ordered MgIn0.5Al0.5 (P4/mmm) / DFT (r2SCAN) / elastic constant (C11): 91.3 GPa / elastic constant (C12): 33.0 GPa / elastic constant (C13): 33.5 GPa / elastic constant (C33): 96.0 GPa / elastic constant (C44): 22.2 GPa / elastic constant (C66): 32.1 GPa
BaCrF6 (C2/m) / hybrid DFT (HSE06) / computed least direct gap: 3.08 eV
HgSiSe2 (I4/mcm) / r²SCAN+rVV10 / volume: 28.6 Å³/atom
Cs2AuBrF8 (Immm) / DFT (r2SCAN) / computed least direct gap: 2.74 eV / computed band gap with spin-orbit coupling: 2.79 eV
MgNi6As4 (P-6m2) / DFT (r2SCAN) / electrons per atom (filled shells, Ni 3d): 8.9 / band centre from the Fermi level (filled shells, Ni 3d): -2.30 eV / electrons per atom (filled shells, As 4s): 1.7 / band centre from the Fermi level (filled shells, As 4s): -12.42 eV / electrons per atom (filled shells, As 4p): 3.9 / band centre from the Fermi level (filled shells, As 4p): -4.95 eV
La2YB10O19 (C2) / DFT (r2SCAN) / density: 3.88 g/cm³
Y4Pd12Zn (Im-3m) / DFT (r2SCAN) / permittivity at 633 nm (ε1): 7.3 / permittivity at 633 nm (ε2): 26
KGe2N3 (Cmc21) / DFT (r2SCAN) / electron density of states mass: 0.26 m_e / effective density of conduction states at 300 K: 3.3e+18 per cm³ / distance to the next conduction band: 1.73 eV / hole mass: 1.5 m_e / hole density of states mass: 2.6 m_e / effective density of valence states at 300 K: 1e+20 per cm³
C7H17Cl2F3N2O4Pt (P-1) / r²SCAN+rVV10 / nearest neighbours (H–O): 0.99 Å / nearest neighbours (N–H): 1.03 Å / nearest neighbours (H–C): 1.09 Å / nearest neighbours (C–O): 1.23 Å / nearest neighbours (C–F): 1.34 Å / nearest neighbours (N–C): 1.48 Å
VFeNi6 (P4/mmm) / DFT (r2SCAN) / magnetic moment: 0.00 μB/atom
CsCl-type NiSi / DFT (r2SCAN) / plasma frequency: 5.91 eV / rms Fermi velocity: 8.29 ×10⁵ m/s / resistivity times mean free path: 12.4 ×10⁻¹⁶ Ω m² [experiment: NiSi (Pnma): plasma energy 3.8 eV (Drude fit to optical constants)]
Ca2YPt4Ga3 (P-4m2) / DFT (r2SCAN) / mean Bader basin volume (Ca): 14.0 Å³ / mean Bader basin volume (Y): 14.9 Å³ / mean Bader basin volume (Pt): 27.3 Å³ / mean Bader basin volume (Ga): 16.3 Å³